Computed values

When the (001) surface of Ta10W (space group C2/m) (6.2 Å film) is calculated with GGA-PBEsol, the workfunction is 3.85 eV.

When PdTa (space group P4/mmm, no. 123) is calculated with r2SCAN+SOC, the volume is 16.0 A^3/atom.

When the (100) surface of ScPd5Ag2 (space group I4/mmm) (6.0 Å film) is calculated with WC, the workfunction is 4.44 eV.

We ran PBE0-1/3 on a P dopant on a N site (P_N) in HfLaNO2 (space group I2_12_12_1, no. 24) (substitution level 1/6) and found that its calculated max. energy gap near EF is 4.012 eV and its calculated ε(lowest unoccupied) − ε(highest occupied) is 4.012 eV. When undoped HfLaNO2 (Pnma) is measured, the band gap is 3.35 eV.

When a Ni dopant on a Bi site (Ni_Bi) in rhombohedral Ba2BiO6Ta (substitution level 1/4) is calculated with optB88-vdW (remark: doubtful: the moment doesn't fit the electron count, so bands are partly filled on this k-mesh), the total magnetization of the cell is 2.246 μ_B and the highest spin magnetic moment among all atomic sites is 1.601 μ_B.

We ran GGA-PBEsol on a film with its surfaces parallel to the (010) planes of Al4CoTi (slab thickness of about 10 Å, surface indexed in the ordered cell) and found that its calculated band gap is 0.00 eV.

We ran GGA-PBEsol on Cu4Ni2SbSn7 (space group Pm, no. 6) and found that its formation energy per atom is -0.09 eV/atom.

When a Hf dopant on a La site (Hf_La) in La2MgZn (space group P4/mmm, no. 123) (substitution level 1/16) is calculated with GGA-PBEsol, the ΔE_sub is 1.06 eV.

We ran r²SCAN on a (11-20) slab of AlCCrTi (space group P-6m2, no. 187) (d_slab = 7.3 Å) (remark: doubtful) and found that its mean density of states in a window of roughly ±0.2 eV centred on EF is 0.437 states/eV per atom, its degree of spin polarisation around EF is 28.46 % and its highest spin magnetic moment among all atomic sites is 2.518 μ_B.

We ran WC on a neutral Sb antisite on the Bi site (Sb_Bi) in Bi2Ca4Sb (space group I-42d, no. 122) (28-atom simulation cell) and found that its mean density of states in a window of roughly ±0.4 eV centred on EF is 0.600 states/eV per atom.

We ran HSE on a neutral Pt vacancy (12-fold site) in Pt5InGe (space group P4/mmm) (28-atom cell, from the pure elements) (remark: doubtful: it includes the strain energy of another functional's geometry) and found that its defect formation enthalpy ΔHf is 0.96 eV.

When Co3Zn (space group P4/mmm, no. 123) is calculated with HSE (remark: doubtful: the cells may be in different spin or electronic states, so their differences needn't come from the stated change), the net magnetization is 1.34 μB/atom.

When a Pb dopant on a Sn site (Pb_Sn) in Au2Cu2Sn (space group P4/mbm, no. 127) (substitution level 1/6) is calculated with optB88-vdW, the mean density of states in a window of roughly ±0.4 eV centred on EF is 0.272 states/eV per atom.

When a Mn dopant on a Cr site (Mn_Cr) in Co2CrZn2 (space group I4/mmm, no. 139) (substitution level 1/5) is calculated with r2SCAN+rVV10, the mean density of states in a window of roughly ±0.4 eV centred on EF is 0.669 states/eV per atom.

We ran r2SCAN-L on a Bi dopant on a Sb site (Bi_Sb) in Pt5SbSn (space group P4/mmm, no. 123) (substitution level 1/4) (remark: doubtful: it includes the strain energy of another functional's geometry) and found that its ΔE_sub is 0.93 eV.

When a Pb dopant on a Ca site (Pb_Ca) in Ca3NTl (space group Pm-3m, no. 221) (substitution level 1/24) is calculated with optB88-vdW, the mean density of states in a window of roughly ±0.4 eV centred on EF is 0.679 states/eV per atom.